Computed values

Crystal; Space group; System; Method; Remark; Result; experiment
sodium zinc antimonide; P4/nmm; (001) in-plane biaxial strain of -1%; PBEsol; -; "c-axis resistivity scaling figure of merit (ρ0λ) 365.1 10⁻¹⁶ Ω m²; strain energy 1.038 meV atom⁻¹; average in-plane stress (tensile positive) -0.794 GPa"; -
CuAl3; I4/mmm; -; WC; -; calculated band gap Eg 0.0 eV; -
ZnTe; F-43m; +0.8% biaxial strain in the (001) plane; Stillinger-Weber (force field); -; volume per atom 29 Å3/atom; unstrained ZnTe (F-43m): volume = 28.08 Å³/atom (diffraction)
AgNi2Sn; Fm-3m; -; LDA; -; volume per atom 14 Å3/atom; -
AlB2-type scandium diboride; P6/mmm; shear strain of +1.5% between the [11-20] and [1-100] directions; PBEsol; -; "mean nearest-neighbour distance 2.029 Å; shortest Sc–neighbor distance in the first coordination shell 2.500 Å; largest Sc–ligand distance in the first coordination shell 2.516 Å"; -
Ti2NbB6; R-3m; -; PBE; -; "shear sound speed (polycrystalline) 6.707 km/s; Debye temperature (elastic) 1061 K"; -
AgAl3; Pm-3m; -; r2SCAN; doubtful; mean Fermi speed 13.88 10⁵ m/s; -
hexagonal close-packed elemental magnesium; -; (0001) in-plane biaxial strain of +0.5%; EAM (force field); -; volume per atom 23 Å3/atom; unstrained Mg (P63/mmc): volume = 23.24 Å³/atom (diffraction)
TiTaCN; P3m1; -; r2SCAN; -; "DOS near EF (about ±0.2 eV) 0.247 states/eV per atom; mean Fermi speed 4.236 10⁵ m/s"; -
InAlO3; R3m; -; rev-vdW-DF2; -; volume per atom 11 Å3/atom; -
tetragonal platinous sulfide; -; at 16 GPa; PBE; -; calculated Eg (direct) 0.671 eV; PtS (tetragonal, B17, P42/mmc): band gap = 0.64 eV (polycrystal, thermal gap, p-type)
wurtzite zinc monoxide; -; at 4 GPa; HSE06@PBE; -; calculated band gap Eg 2.6 eV; ZnO (P63mc) at ambient pressure: band gap = 3.44 eV (0 K, direct)
c-boron monoarsenide; -; at 12 GPa; GW (G0W0@PBE); -; calculated Eg (direct) 4.231 eV; BAs (F-43m) at ambient pressure: smallest direct gap = 4.12 eV (298 K, ellipsometry)
InBN2; P-4m2; (110) in-plane biaxial strain of -1%; SevenNet-0 (machine-learned potential); -; volume per atom 10 Å3/atom; -
B2NP; P3m1; (0001) in-plane biaxial strain of -0.75%; r2SCAN; -; average electron effective mass 0.40 m_0; -
fcc palladium; -; at 2 GPa; PET-OMAD-S (machine-learned potential); -; volume per atom 14 Å3/atom; Pd (Fm-3m) at ambient pressure: volume = 14.75 Å³/atom (diffraction)
double perovskite barium indium tantalate; -; -; LDA; -; calculated band gap Eg 4.2 eV; -
rock-salt rubidium bromide; Fm-3m; -; r2SCAN; -; hole effective mass (harmonic mean over directions) 1.530 m_0; -
Ta; Im-3m; +0.5% biaxial strain in the (001) plane; PBEsol; -; "DOS near EF (about ±0.2 eV) 1.311 states/eV per atom; mean Fermi speed 6.111 10⁵ m/s; ħω_p (directional average) 9.054 eV; ħω_p,ab 9.015 eV; free-carrier plasma energy in the c direction 9.133 eV; ⟨ρλ⟩ (orientational average) 4.153 10⁻¹⁶ Ω m²"; unstrained Ta (Im-3m): plasma energy = 7.2 eV (295 K, Drude fit), plasma energy = 6.2 eV
rock-salt NaCl; Fm-3m; -; PBEsol; -; "G_VRH 15.45 GPa; E_VRH 38.89 GPa; elastic tensor component C11 56.83 GPa; elastic tensor component C12 11.84 GPa; elastic tensor component C44 11.97 GPa"; shear modulus = 14.9 GPa, Young's modulus = 40 GPa (polycrystal, hot forged), C11 = 48.7 GPa (single crystal, 298 K, adiabatic), C12 = 12.7 GPa (NaCl type, single crystal), C44 = 12.6 GPa (rocksalt, single crystal, adiabatic)
TiCoCu2; P4mm; -; r2SCAN; -; "mean Fermi speed 2.798 10⁵ m/s; ħω_p (directional average) 3.556 eV; ħω_p,ab 4.143 eV; free-carrier plasma energy in the c direction 1.897 eV; ⟨ρλ⟩ (orientational average) 15.25 10⁻¹⁶ Ω m²; resistivity–mean free path product in the basal plane 11.26 10⁻¹⁶ Ω m²"; -
LaMg2Ge2; P-3m1; -; MACE-MPA-0 (machine-learned potential); -; "G_VRH 25.55 GPa; E_VRH 64.35 GPa; elastic tensor component C11 87.08 GPa; elastic tensor component C12 31.77 GPa; elastic tensor component C13 24.83 GPa; elastic tensor component C33 68.32 GPa"; -
magnesium germanium nitride; P3m1; (0001) in-plane biaxial strain of +1.5%; PBEsol; -; "elastic tensor component C44 58.02 GPa; strain energy 4.846 meV atom⁻¹; average in-plane stress (tensile positive) 4.430 GPa; VRH Poisson's ratio 0.266; aggregate compressional wave velocity VP 7.155 km/s; shear sound speed (polycrystalline) 4.042 km/s"; -
elemental lead; I41/amd; -; r2SCAN; doubtful; mean Fermi speed 12.20 10⁵ m/s; -